{"compound": "Sr2Bi", "space_group": "I4/mmm", "system": "(100)-oriented surface, 5.0 Å thick film", "method": "PBE+D3", "remark": "doubtful: it includes the strain energy of another functional's geometry", "surface energy σ [J/m2]": 0.50}
{"compound": "In3GaO6", "space_group": "R3", "system": "Pb dopant on an In site (site 3 of 3), 1 in every 12 substituted", "method": "revPBE", "remark": "doubtful", "net spin magnetisation per cell [Bohr magnetons]": 0.481, "largest atomic spin magnetic moment [Bohr magnetons]": 0.115}
{"compound": "Nb2W2Mo", "space_group": "I4/mmm", "method": "PBE", "average DOS within approximately ±0.4 eV of the Fermi level [states/eV per atom]": 0.513}
{"compound": "rock-salt YBi", "space_group": "Fm-3m", "system": "(001) surface, 12.7 Å film", "method": "PBEsol", "calculated energy band gap [eV]": 0.00, "measured": "bulk YBi (Fm-3m): band gap 0 eV (metallic, no gap)"}
{"compound": "Mg3ZnSe4", "space_group": "Cmmm", "method": "r²SCAN", "lattice constant a [Å]": 7.671, "lattice parameter b [Å]": 10.89, "cell length c [Å]": 3.835, "D_calc [g/cm3]": 4.709, "mean nearest-neighbour (NN) spacing [Å]": 2.698, "mean nearest-neighbour (NN) distance of selenium for a coordination number of 6 [Å]": 2.716}
{"compound": "In3NPAs", "space_group": "P3m1", "system": "(11-20)-oriented surface, 4.0 Å thick film", "method": "MACE-MPA-0 (machine-learned potential)", "surface energy σ [J/m2]": 0.32}
{"compound": "Si2CGe", "space_group": "P-4m2", "system": "Bi dopant on a Ge site, 12.5% Bi doping", "method": "PBEsol", "average DOS within approximately ±0.4 eV of the Fermi level [states/eV per atom]": 0.203}
{"compound": "LaSi2NbO8", "space_group": "I-4m2", "method": "SevenNet-l3i5 (machine-learned potential)", "shear modulus (VRH average) [GPa]": 52.60, "VRH Young's modulus [GPa]": 142.7, "single-crystal elastic constant C11 [GPa]": 280.0, "single-crystal elastic constant C12 [GPa]": 53.36, "single-crystal elastic constant C13 [GPa]": 120.3, "single-crystal elastic constant C33 [GPa]": 386.2}